When cubic SZO in Pm-3m (at 7.5 GPa) is calculated with LAK, the cell volume per atom is 14.0 Å^3/atom. When SrZrO3 (Pnma) at ambient pressure is measured, the volume is 13.79 Å³/atom (diffraction).

When cubic titanium gallium nitride (TiGa3N4) in Pm-3m is calculated with SevenNet-0 (machine-learned potential), the cell volume per atom is 9.8 Å^3/atom.